Simulation summary

Calculations on Ge₄S₂SeTe (Pm) with rev-vdW-DF2 (remark: doubtful: the gap is so narrow that the bands may be inverted) yield a hole mass (harmonic mean over directions) of 0.208 m_e.

With PBEsol, we obtain for FeB (Cmcm) a lattice constant a of 2.839 Å, a lattice constant b of 7.397 Å and a lattice constant c of 2.952 Å. Measurements on FeB (Cmcm) find a = 2.951, b = 7.564, c = 2.953 Å (powder, X-ray diffraction, on the paper's own axes).

With PBEsol, we obtain for Hg₅S₂Se₂Te (Imm2) a volume of 28.6 Å³/atom.

With PBEsol, we obtain for BaSrNb₂O₆ (P4/mmm) a density of states within about 0.4 eV of the Fermi level of 0.241 states/eV per atom.

With r2SCAN, we obtain for the Pb_Zr defect in Hf₃ZrMo₂N₆ (R3) (sublattice concentration 1/4) a substitution energy of 5.61 eV.

Calculations on the V_Se⁰ defect (site 2 of 4) in a sheet of BiSb₃Se₄Te₂ (supercell size: 20 atoms) with PBEsol yield an electron affinity of 4.58 eV.

Calculations on PdMg₃ (111) (Pm-3m) (slab thickness = 9.6 Å) with LDA yield a work function of 3.75 eV.

With HSE06@PBE, we obtain for the (10-10) surface of wurtzite AlN (P63mc) (5.4 Å film) a theoretical band gap of 3.81 eV. When bulk AlN (2H, P63mc) is measured, the band gap is 6.2 eV (300 K).